DFT results

Gd2CN2O2 [No. 164] (+1.5% (0001) biaxial strain) was studied in HSE06+BSE (remark: doubtful), where its EB of the lowest-lying direct exciton equals 0.680 eV and its refractive index n at 589 nm with electron-hole interaction equals 2.053.
NaAlSi [No. 129] (+2% (001) biaxial strain) was studied in DFT (PBEsol), where its εzz (z normal to the (001) plane) equals -1.186 %.
Within HSEsol, Fe6Co [No. 166] is found to have a theoretical E_gap of 0.00 eV.
Within HSE06+D3(BJ), fluorite-type SiO2 [Fm-3m] is found to have a theoretical minimum direct energy gap of 3.602 eV. When SiO2 (P42/mnm) is measured, the optical gap is 8.75 eV (single crystal, 290 K, optical absorption threshold).
Within DFT (r2SCAN), AuPF6 [C2/c] (remark: doubtful: it relaxed to a cell whose proportions differ from the given one's by over 8%) is found to have a volume of 13.6 Å³/atom.
FePtNi3 [No. 63] was studied in PET-OMat-S (machine-learned potential), where its isotropic shear modulus μ (Hill approximation) equals 87.45 GPa, its E_VRH equals 226.4 GPa, its Voigt-Reuss-Hill Poisson ratio ν_VRH equals 0.294, its longitudinal acoustic velocity (polycrystalline average) equals 5.051 km s⁻¹, its transverse wave speed cT in a polycrystalline solid equals 2.727 km s⁻¹ and its θD from the mean sound velocity equals 395.2 K.
Within DFT (PBEsol), KInSe2 [R-3m] is found to have a theoretical density of 4.830 g/cm³, an average nearest-neighbor distance of 2.899 Å, a length of lattice vector a of 4.048 Å, a c of 22.67 Å and a mean distance d_avg of the 6 nearest atoms from the K site of 3.262 Å.
Within DFT (r2SCAN), HgSnBi2 [Fm-3m] is found to have an electronic density of states near the Fermi level (within about 0.2 eV) of 0.638 states/eV per atom and a mean magnitude of the group velocity on the Fermi surface of 8.566 10⁵ m/s.
NaHgF3 [No. 161] was studied in PET-MAD-S 1.6 (machine-learned potential), where its lowest optical phonon frequency at Γ (imaginary shown as negative) equals 75.18 cm^-1.
Within PET-OMat-S (machine-learned potential), CeScNi2Bi2 [No. 115] is found to have a volume of 22.3 Å³/atom.
Within DFT-LDA, CrNb2CN2 [No. 164] is found to have an electronic density of states near the Fermi level (within about 0.2 eV) of 0.396 states/eV per atom, a degree of spin polarisation around EF of -9.70 % and a maximum site-projected spin moment of 2.076 μB.
Within DFT (PBEsol), CrRuP [Pnma] (at 7.5 GPa) is found to have a maximum site-projected spin moment of 2.177 μB.